DFT results

YSCl (space group Pmmn) was studied in r2SCAN+D3(BJ) (remark: doubtful), where its directional harmonic mean hole mass ⟨1/m$_h$*⟩⁻¹ equals 0.514 m_0. Within TM, AlGa$_2$B$_2$N$_5$ (space group Imm2) (+5.4% shear strain between [010] and [001]) (remark: doubtful) is found to have a directional harmonic mean hole mass ⟨1/m$_h$*⟩⁻¹ of 0.820 m_0. Ga$_2$TeSe$_2$ (space group P1) (-2.4% biaxial strain in the (001) plane) was studied in r2SCAN, where its directional harmonic mean hole mass ⟨1/m$_h$*⟩⁻¹ equals 0.336 m_0, its energy relative to the unstrained structure equals 8.869 meV atom⁻¹ and its average in-plane stress (tensile positive) equals -2.177 GPa. Within MVS, Na$_3$Ba$_3$Sb$_2$Bi (space group P$\bar{6}$2m) (+3.6% shear strain between [11-20] and [0001]) is found to have a directional harmonic mean hole mass ⟨1/m$_h$*⟩⁻¹ of 0.351 m_0. wurtzite CdTe (space group P6$_3$mc) (+1.5% shear strain between [0001] and [11-20]) was studied in r2SCAN, where its directional harmonic mean hole mass ⟨1/m$_h$*⟩⁻¹ equals 0.245 m_0, its energy relative to the unstrained structure equals 0.296 meV atom⁻¹ and its shearing stress equals 0.173 GPa. When unstrained CdTe (F-43m) is measured, the hole mass is 0.63 m_e. Within HSE12, Ni2VTaO6 (space group R3) is found to have a directional harmonic mean hole mass ⟨1/m$_h$*⟩⁻¹ of 2.721 m_0 and a maximum atom-resolved spin moment of 1.756 μB. BiYCs$_2$S$_4$ (space group P2/m) was studied in PBEsol, where its directional harmonic mean hole mass ⟨1/m$_h$*⟩⁻¹ equals 0.474 m_0, its G$_{VRH}$ equals 25.00 GPa, its polycrystalline Young's modulus (Hill) equals 62.99 GPa, its isotropic Poisson ratio (VRH) equals 0.260 and its polycrystalline longitudinal sound velocity equals 3.933 km s⁻¹. α-B (+2.4% biaxial strain in the (11-20) plane) was studied in r2SCAN, where its directional harmonic mean hole mass ⟨1/m$_h$*⟩⁻¹ equals 0.287 m_0, its energy relative to the unstrained structure equals 13.78 meV atom⁻¹ and its average in-plane stress (tensile positive) equals 12.43 GPa. When unstrained B (β-rhombohedral, R-3m) is measured, the hole mass is 1.8 m_e. Within r2SCAN+D4, GaBN$_2$ (space group P$\bar{6}$m2) (at 4 GPa) (remark: doubtful) is found to have a directional harmonic mean hole mass ⟨1/m$_h$*⟩⁻¹ of 0.514 m_0. MnCuO$_2$ (space group P$\bar{1}$) (-1% uniaxial strain along [100]) was studied in PBEsol, where its directional harmonic mean hole mass ⟨1/m$_h$*⟩⁻¹ equals 1.573 m_0, its maximum atom-resolved spin moment equals 3.466 μB, its energy relative to the unstrained structure equals 0.728 meV atom⁻¹ and its applied uniaxial stress (σ > 0 for tension) equals -1.892 GPa. In experiments on unstrained MnCuO2 (triclinic low-temperature crednerite (C-1 setting), P-1), the ordered moment is 3.03 μB (for Mn, 4 K, neutron powder diffraction). Li$_9$NSe$_3$ (space group Pm$\bar{3}$m) was studied in PBEsol, where its directional harmonic mean hole mass ⟨1/m$_h$*⟩⁻¹ equals 0.705 m_0, its G$_{VRH}$ equals 35.23 GPa, its polycrystalline Young's modulus (Hill) equals 83.39 GPa, its elastic tensor component C$_{11}$ equals 82.68 GPa and its elastic tensor component C$_{12}$ equals 24.54 GPa. Within r2SCAN, ZrPbO$_3$ (space group R$\bar{3}$c) (+3% shear strain between [1-100] and [0001]) is found to have a directional harmonic mean hole mass ⟨1/m$_h$*⟩⁻¹ of 0.783 m_0, a median photon energy of the optical transitions of 6.588 eV, an energy relative to the unstrained structure of 1.148 meV atom⁻¹ and a shearing stress of 1.506 GPa.